Computed values

crystal; space group; functional; volume [Å³/atom]; experimental value
ZrGeO₄; I4₁/a; PET-OMat-S (machine-learned potential); 11; volume = 10.41 Å³/atom (diffraction)